First-principles data

Task: estimate the DFT (PBE) result for K4HgCS [R3m] (+1% biaxial strain in the (0001) plane).
Answer: volume per atom 31.0 Å3/atom

Q: What does HSE06@PBE give for beta-tridymite SiO2 [P63/mmc] (at 4 GPa)?
A: The calculated minimum direct energy gap is 7.261 eV.
In the lab, SiO2 (P42/mnm) at ambient pressure shows an optical gap of 8.75 eV (single crystal, 290 K, optical absorption threshold).

Task: estimate the DFT (PBEsol) result for pre-perovskite PbTiO3 [I4/m] (+0.75% biaxial strain in the (001) plane).
Answer: energy relative to the unstrained structure 0.218 meV atom⁻¹ and mean biaxial stress (tension positive) 0.632 GPa

Task: estimate the mBJ result for ScInSi2O7 [C2].
Answer: m_e* 0.87 m_e

Task: estimate the DFT (PBEsol) result for CoNi3 [Cmmm] (-1% biaxial strain in the (001) plane).
Answer: volume per atom 10.2 Å3/atom

Task: estimate the DFT (PBE) result for NbAl5 [P6322] (-0.8% uniaxial strain along [0001]).
Answer: energy relative to the unstrained structure 0.301 meV atom⁻¹ and uniaxial stress σ (positive in tension) -0.949 GPa

Task: estimate the PET-OMat-S (machine-learned potential) result for Fe5Co2Ni3 [P2/m] (+2% uniaxial strain along [010]).
Answer: energy relative to the unstrained structure 1.385 meV atom⁻¹ and uniaxial stress σ (positive in tension) 1.694 GPa

Task: estimate the vdW-DF-cx result for Al3NPAs [P3m1].
Answer: volume per atom 18.0 Å3/atom

Task: estimate the PBE0@PBE result for Rb2AgPO4 [P21/m].
Answer: calculated band-gap energy 4.78 eV

Q: What does DFT (PBEsol) give for ZrMoCS [P-6m2] (-0.5% biaxial strain in the (0001) plane)?
A: The electronic density of states near the Fermi level (within about 0.4 eV) is 0.528 states/eV per atom, the energy relative to the unstrained structure is 0.761 meV atom⁻¹ and the mean biaxial stress (tension positive) is -1.630 GPa.

Q: What does PW91 give for a sheet of PbSe?
A: The lowest zone-center optical phonon frequency (negative if imaginary) is 34.80 cm-1.

Task: estimate the DFT-LDA result for TiIn [P-6m2] (remark: doubtful: it includes the strain energy of another functional's geometry).
Answer: formation energy from the elements -0.04 eV/atom